DFT results

Formula  Space group  Case  Method  Remark  net magnetization [μB per atom]  expt.
Ca3NiN2O  P4/mmm  -  DFT-PBEsol  not the ground state  0.25  -
Co2MnGa  P4/mmm  starting from P4/mmm structure 2  DFT-r2SCAN  -  1.11  Co2MnGa (L21 full Heusler, Fm-3m): saturation moment per atom = 1 μB (single crystal, SQUID magnetometry)
Cr2Au5Si  Pbam  -  HISS  not the ground state  1.04  -
Mn2Ag2AsS6  C2/m  spins ferromagnetic  DFT (LDA)  -  0.39  -